DFT results

ZnRhCa2O6 (space group C2/m, No. 12), 10 GPa / PET-OMat-S (machine-learned potential) / V/N 11.1 Å³/atom
Bi8O8Te3S (space group P4/mmm, No. 123), shear strain of +4.5% between the [110] and [001] directions / SCAN+rVV10 / DOS within ~0.4 eV of E_F 0.034 states/eV per atom
2H-MoTe2 / DFT (LDA) / V/N 24.2 Å³/atom [lab value: volume = 24.96 Å³/atom (diffraction)]
Ga2SSe2 (space group I4_1md, No. 109), 2 GPa / DFT-HSE06 / threshold energy for strong absorption (10 per micrometer) 4.085 eV / spectral reflectance at 589 nm 17.03 % / RI at 589 nm 2.406 / extinction coefficient k at 589 nm 0.000 / RI at 193 nm 2.708 / extinction coefficient k at 193 nm 1.611
NiCo7Ir2 (space group P3m1, No. 156) / DFT-r2SCAN / DOS within ~0.2 eV of E_F 0.779 states/eV per atom / degree of spin polarisation around E_F -41.39 % / maximum local spin moment 2.010 μ_B
Rh4Co (space group I4/m, No. 87) / DFT-r2SCAN / bulk modulus B_0 249 GPa
Ti3SbO2 (space group P-3m1) / r2SCAN+rVV10 / DOS within ~0.2 eV of E_F 0.778 states/eV per atom
Ti2PbBaO6 (space group Pmm2, No. 25), same cell size and shape as BaPbSn2O6 / TPSS / reciprocal of the direction-averaged inverse hole effective mass 1.117 m₀
Ti4Cr3C2N5 (space group R3m), on the lattice of Hf4Cr3C2N5 / rMS-RPBEl / calculated band-gap energy 0.00 eV
Ni10Mn (space group C2/m, No. 12), +3.6% axial strain along [010] at fixed cross-section / DFT-r2SCAN / DOS within ~0.4 eV of E_F 1.000 states/eV per atom / degree of spin polarisation around E_F -68.27 % / maximum local spin moment 3.584 μ_B
K2NiF4-type Ca2GeO4 (space group I4/mmm), +0.5% uniaxial strain along [110] / PET-OMAD-S+D3(BJ) (machine-learned potential) / V/N 11.4 Å³/atom [lab value: unstrained Ca2GeO4 (Pnma): volume = 14.46 Å³/atom (295 K, diffraction)]
rhombohedral MoS2, shear strain of +4.5% between the [1-100] and [0001] directions / DFT (LDA) (remark: doubtful) / effective mass of electrons 0.58 m₀ [lab value: MoS2 (P63/mmc): electron mass = 0.85 m_e (approximate, electron-doped surface layer, density of order 1e13 cm-2, ARPES)]